First-principles data

compound, symmetry, case, method, remark, atomic volume [Å3/atom], measured
rhombohedral In2Al2NAs3, #160, -, DFT-PBEsol, -, 22.0, -
tetragonal HfSiO4 (hafnium silicate), #119, (001) plane strained biaxially by +1.5%, DFT (LDA), -, 11.2, unstrained HfSiO4 (I41/amd): volume 10.73 Å³/atom (diffraction)
SnGe3, P63mc, -1% biaxial strain in the (0001) plane, DFT-r2SCAN, -, 25.4, -
cubic Cu3Pt, #225, -, DFT-PBE, -, 13.0, -
Ti4S5Se3, P3m1, P3m1 order with 25% unlike pairs, GFN1-xTB (tight binding), doubtful: it relaxed to a cell whose proportions differ from the given one's by over 8%, 17.8, -
tetragonal Sr3ZrHf2O9, #123, -, DFT-PBEsol, -, 13.9, -
half-Heusler ScNiSb, #216, -, rev-vdW-DF2, -, 18.7, -
hexagonal VSiC2, #186, "ε_[1-100] = -0.75%, uniaxial", DFT-PBEsol, -, 10.8, -
tetragonal Cd2STe, #123, -, DFT-r2SCAN, -, 24.4, -
Sc5InN6, Cmmm, -, SevenNet-0 (machine-learned potential), -, 11.7, -
trigonal PbGeCS, #156, (0001) plane strained biaxially by -0.5%, PBE+D3, -, 20.7, -
In2AlP2As, P3m1, -, DFT-r2SCAN, -, 24.8, -